Computed values

Q: What does PBEsol give for Ge5Si3 [P-43m]?
A: The unit-cell parameter a is 5.587 Å, the crystallographic density D_x is 4.260 g cm⁻³ and the nearest-neighbor distance averaged over all atoms is 2.415 Å.

Q: What does PBE give for NbO5Ta [Pmm2]?
A: The volume is 14 Å3/atom.

Q: What does PET-OMAD-S (machine-learned potential) give for C2VZr [R-3m] (ε = -3.6% along [11-20], all other strain components zero)?
A: The energy relative to the unstrained structure is 21.50 meV atom⁻¹ and the applied uniaxial stress (σ > 0 for tension) is -18.86 GPa.

Task: estimate the r²SCAN+rVV10 result for InO4ScZn [R3m] (-2.4% strain applied along the [11-20] axis).
Answer: calculated band gap 2.2 eV

Q: What does LDA give for BaCu3O4 [Cmmm] (+3.6% shear strain between [100] and [001])?
A: The DOS within ~0.2 eV of E_F is 0.372 states/eV per atom, the energy relative to the unstrained structure is 1.292 meV atom⁻¹ and the stress in shear is 0.791 GPa.

Q: What does r²SCAN+rVV10 give for AlB5N4Sb2 [P3m1]?
A: The DOS within ~0.4 eV of E_F is 0.350 states/eV per atom.

Task: estimate the PBEsol result for cubic BaCl2 (+1% strain applied along the [001] axis).
Answer: volume 32 Å3/atom
In experiments on unstrained BaCl2 (Fm-3m), the volume is 32.95 Å³/atom (diffraction).

Q: What does PBE give for As4Mn4NaSc [C2/m] (biaxial ε_∥ = +1%, (010) plane)?
A: The total magnetic moment per atom is 0.8 μ_B/atom.

Q: What does HSE06@PBE give for AlBN2 [P-62m] (P = 4 GPa)?
A: The calculated min. direct gap is 3.578 eV.

Q: What does PET-OMat-S (machine-learned potential) give for FePd [C2/m]?
A: The volume is 14 Å3/atom.

Task: estimate the PW91 result for InGaPSb [R3m].
Answer: lowest optical phonon frequency at Γ (imaginary shown as negative) 48.90 cm^-1

Q: What does SevenNet-l3i5 (machine-learned potential) give for LaO8Ta2Y [P2]?
A: The formation energy from the elements is -3.2 eV/atom.

Q: What does PBEsol give for SrTiO3 [Amm2] (-2% biaxial strain in the (010) plane) (remark: doubtful)?
A: The volume is 12 Å3/atom.
Measurements on unstrained SrTiO3 (Pm-3m) find a volume of 11.91 Å³/atom (diffraction).

Q: What does PBEsol give for MgO2Zn [I41/amd] (ε = +1% along [100], all other strain components zero)?
A: The nearest-neighbor distance averaged over all atoms is 2.103 Å, the shortest Zn nearest-neighbour distance is 2.118 Å and the distance from zinc to the furthest atom in its first coordination sphere is 2.161 Å.

Task: estimate the HSEsol result for O6PbSr2Zr [Amm2].
Answer: calculated band gap 2.1 eV

Q: What does PET-OMAD-S (machine-learned potential) give for O2Zr [Pca21] (under biaxial strain of +1% in the (001) plane, other dimensions fixed)?
A: The lowest optical phonon frequency at Γ (imaginary shown as negative) is 127.1 cm^-1.

Q: What does WC give for B4HfTi [P6/mmm] (remark: without LO-TO splitting)?
A: The ω_max(Γ) is 880 cm^-1.

Q: What does PBE+D3(BJ) give for InO2Se2V [P-6m2]?
A: The formation energy from the elements is -0.9 eV/atom.

Q: What does SCAN give for R8 Ge?
A: The DOS within ~0.2 eV of E_F is 0.091 states/eV per atom.

Q: What does r2SCAN give for ZnScAlO4 [Imma] (on the lattice of ZnGaAlO4)?
A: The Debye temperature (elastic) is 673.0 K.

Task: estimate the PBE result for Al4CuRu [I422].
Answer: volume 16 Å3/atom

Task: estimate the MACE-MPA-0 (machine-learned potential) result for AgCo2Ir [Pmm2].
Answer: modulus of rigidity (Hill average) 62.15 GPa, polycrystalline Young's modulus (Hill) 163.6 GPa, Poisson's ratio (Voigt–Reuss–Hill average) 0.317, polycrystalline longitudinal elastic wave velocity v_l 4.304 km s⁻¹, polycrystalline transverse sound velocity 2.230 km s⁻¹ and Debye temperature (elastic) 309.2 K

Q: What does LDA give for CNVZr [P4/mmm] (remark: doubtful)?
A: The DOS within ~0.2 eV of E_F is 0.623 states/eV per atom and the average electron speed at the Fermi level is 4.366 10⁵ m/s.

Task: estimate the GFN1-xTB (tight binding) result for CN4Si2 [P21/m].
Answer: bulk modulus B 249 GPa